compound, space group, case, experimental value, method, remark, result
RbHgInBr6, P312, -, -, HSE, -, calculated smallest direct gap 3.342 eV
AgBiO2, P21/m, -, -, RS-DDH, -, calculated smallest direct gap 3.201 eV
cubic InB₃N₄, P-43m, "biaxial ε_∥ = +2%, (111) plane", -, RS-DDH, -, calculated band gap 4.66 eV
triclinic InAu₂AsTe₄, P1, -, -, r²SCAN, doubtful, hole mass (harmonic mean over directions) 0.403 m_e
tetragonal KAlS₂, P-4m2, -, -, HSE06+BSE, -, refractive index at 589 nm with excitons 2.177
orthorhombic Hf₃NbSn₂, Amm2, -, -, GGA-PBEsol, doubtful: it relaxed to a cell whose proportions differ from the given one's by over 8%, longitudinal speed of sound in a polycrystal 4.088 km/s; transverse speed of sound in a polycrystal 2.045 km/s; elastic Debye temperature 249.7 K
tetragonal YAg₂Zn₂, I4/mmm, "biaxial ε_∥ = -2.4%, (110) plane", -, PET-OMat-S (machine-learned potential), without LO-TO splitting, highest zone-center phonon frequency 242 cm-1
rhombohedral SrGeBr, R-3m, -, -, HSE, -, volume 32.4 Å³/atom
rhombohedral Mg₅Se₄Te, R3m, -, -, DFT-LDA, -, hole mass (harmonic mean over directions) 0.454 m_e
tetragonal Li₂MgCdSb₂, P-4m2, -, -, revPBE0, -, calculated smallest direct gap 2.331 eV
tetragonal Al₄ZnGa, P4/mmm, -, -, GGA-PBEsol, without LO-TO splitting, highest zone-center phonon frequency 287 cm-1
trigonal MgCd₇SSe₇, P3m1, -, -, HSE, -, calculated band gap 1.68 eV
rhombohedral KIn₂Cu₃P₂, R-3m, keeping the KNa₂Cu₃P₂ lattice, -, r²SCAN+rVV10, -, density of states within about 0.2 eV of the Fermi level 0.403 states/eV per atom
B2 ruthenium monoaluminide, -, "biaxial ε_∥ = -1%, (110) plane", unstrained RuAl (Pm-3m): volume = 13.39 Å³/atom (diffraction), GGA-PBEsol, -, volume 13.0 Å³/atom
tetragonal Zr₄NiCu, I422, -, -, EAM (force field), -, volume 17.9 Å³/atom
rhombohedral SrPd₂In, R-3m, -, -, DFT-LDA, -, formation energy -0.64 eV/atom
monoclinic cesium bisulfide, P2₁/m, "biaxial ε_∥ = +1%, (010) plane", -, r²SCAN, -, static dielectric constant 6.6
orthorhombic In₂AlBAs₄, Amm2, "under biaxial strain of +2.25% in the (001) plane, other dimensions fixed", -, GGA-PBEsol, without LO-TO splitting, highest zone-center phonon frequency 499 cm-1
MnP-type nickel monogermanide, -, -, -, PBEsol+DMFT, -, largest lasting moment of a d shell in the paramagnet 0.027 μB; largest instantaneous moment of a d shell 0.986 μB; mass enhancement of the quasiparticles 1.157
orthorhombic W₂IrCu, Fmmm, -, -, DFT-LDA, -, calculated band gap 0.00 eV
tetragonal ZrPdIn₂, P4/mmm, -, -, r²SCAN, -, lattice constant a 3.219 Å; lattice constant c 7.584 Å; density 9.027 g/cm³; mean distance to the nearest neighbour 2.894 Å
tetragonal Ga₂AlSb₃, I-4m2, -, -, MGGAC, -, calculated band gap 1.58 eV
orthorhombic Mn₂RhB₂, Cmmm, shear strain of +3% between the [010] and [001] directions, -, r²SCAN, without LO-TO splitting, highest zone-center phonon frequency 788 cm-1
rhombohedral Mg₂CdZnO₄, R3m, +2% axial strain in the [0001] direction, -, r²SCAN, -, calculated smallest direct gap 1.915 eV
Y6Co4NiPd, I4/mmm, -, -, SevenNet-0 (machine-learned potential), -, formation energy -0.30 eV/atom
BaAuIn, P-6m2, -, -, GGA-PBEsol, -, lowest optical phonon at the zone centre (negative if imaginary) 65.88 cm⁻¹
orthorhombic TiNi₅, Cmmm, -2% axial strain in the [001] direction, -, MEAM (force field), -, lowest optical phonon at the zone centre (negative if imaginary) 133.6 cm⁻¹
cubic Nb₆PtSn, Pm-3, -, -, HSEsol, -, volume 17.3 Å³/atom
tetragonal Au₅Pd, P4/mmm, -, -, r²SCAN+rVV10, -, density of states within about 0.2 eV of the Fermi level 0.307 states/eV per atom
tetragonal copper aluminium ditelluride, I-42d, -, -, r²SCAN, without LO-TO splitting, highest zone-center phonon frequency 319 cm-1
HfZr2O3, P-62c, -, -, GGA-PBEsol, -, density of states within about 0.4 eV of the Fermi level 0.084 states/eV per atom; shear modulus (Hill average) 129.4 GPa; Young's modulus (Hill average) 324.5 GPa; highest zone-centre vibration of the computed cell 553.2 cm⁻¹; energy of mixing from ZrO and HfO in the P-62m structure 6.768 meV/atom; Poisson's ratio (Hill average) 0.254
cubic ScAuZnAl, F-43m, -, -, GGA-PBEsol, doubtful: two programs disagree under PBEsol, phonon-limited resistivity at 300 K 21.6 μΩ cm